TiTa₂Si₆ (C222, #21), -1% uniaxial deformation along [010] / LDA / mean atomic volume 13.8 Å³/atom
Zn₄TeSe₃ (P-43m, #215) / PBEsol+D3 / mean atomic volume 23.6 Å³/atom
B1 InN / PBEsol / mean atomic volume 12.5 Å³/atom [measured: InN (P63mc): volume = 15.39 Å³/atom (diffraction)]
Ba₂HfSnTe₆ (P-3m1, #164), under 3 GPa pressure / PBE / mean atomic volume 32.5 Å³/atom
wurtz-stannite Li₂CdSnS₄, (010)-plane biaxial strain: +3% / r2SCAN / mean atomic volume 23.5 Å³/atom [measured: unstrained Li2CdSnS4 (Pmn21): volume = 22.48 Å³/atom (296 K, diffraction)]
MgZn3Se4 (Cm) / SevenNet-l3i5+D3(BJ) (machine-learned potential) / mean atomic volume 23.6 Å³/atom
TlBiS2 (R-3m), -0.75% biaxial strain in the (0001) plane / PET-OMat-S (machine-learned potential) / mean atomic volume 27.5 Å³/atom [measured: unstrained TlBiS2 (R-3m): volume = 26.59 Å³/atom (295 K, diffraction)]
GaAlP₂ (P3m1, #156) / GFN1-xTB (tight binding) / mean atomic volume 22.0 Å³/atom
SiO2 (P1) / AM05 / mean atomic volume 16.9 Å³/atom [measured: volume = 14.74 Å³/atom (diffraction)]
MnNiF₄ (Cmmm, #65) / MACE-MPA-0 (machine-learned potential) / mean atomic volume 12.8 Å³/atom
Al4P3As (Amm2) / PBE+D3(BJ) / mean atomic volume 20.9 Å³/atom
Fe₂IrPtNi₄ (Pmm2, #25) / PET-OMat-S (machine-learned potential) / mean atomic volume 12.2 Å³/atom
ZrTi₃O₈ (P-4m2, #115), -3% uniaxial deformation along [001] / GFN1-xTB (tight binding) / mean atomic volume 10.8 Å³/atom
Hf₂SnO₆ (P-3m1, #164) / PBEsol / mean atomic volume 10.8 Å³/atom
4H-GeC / r2SCAN / mean atomic volume 12.0 Å³/atom
sylvite (KCl) / optB88-vdW / mean atomic volume 30.9 Å³/atom [measured: volume = 31.15 Å³/atom (diffraction)]
wurtzite ZnS (P63mc) / MACE-MPA-0 (machine-learned potential) / mean atomic volume 20.3 Å³/atom [measured: volume = 19.81 Å³/atom (diffraction)]
NaReS₄ (I4₁/amd, #141) / PBE / mean atomic volume 29.2 Å³/atom
Cd₂HgTe₃ (Imm2, #44) / Stillinger-Weber (force field) / mean atomic volume 33.9 Å³/atom
Pb₂ZnTe₃ (I4/mmm, #139) / r2SCAN / mean atomic volume 31.7 Å³/atom
In₁₀GaSn (C2, #5) / PBE / mean atomic volume 27.0 Å³/atom
PdNi₆CuIn₄ (Pmm2, #25) / r2SCAN / mean atomic volume 15.9 Å³/atom
δ-CsPbI₃ (Pnma, #62) / SevenNet-0 (machine-learned potential) / mean atomic volume 49.4 Å³/atom [measured: volume = 47.46 Å³/atom (295 K, diffraction)]
Tl₂SnCl₆ (Fm-3m, #225), (001)-plane biaxial strain: -1.2% / MACE-MPA-0 (machine-learned potential) / mean atomic volume 29.4 Å³/atom [measured: unstrained Tl2SnCl6 (Fm-3m): volume = 27.53 Å³/atom (diffraction)]